In the lab, unstrained O2Ti (anatase, I41/amd) shows a band gap of 3.2 eV. LDA predicts that O₂Ti in No. 152 (+0.75% uniaxial strain parallel to [0001]) has a calculated Eg of 3.17 eV. PBEsol predicts that CoHfNi₂Si₄ in No. 6 (at a pressure of 10 GPa) has a density of states within about 0.2 eV of the Fermi energy of 0.477 states/eV per atom. PBEsol gives GeSi₃ in No. 8 (+0.75% uniaxial strain parallel to [100]) a cell volume per atom of 20.9 A^3/atom. r2SCAN gives bcc Ru a density of states within about 0.2 eV of the Fermi energy of 1.882 states/eV per atom, a mean Fermi velocity ⟨vF⟩ of 3.851 10⁵ m/s and a ΔE vs. FCC of 531.8 meV per atom.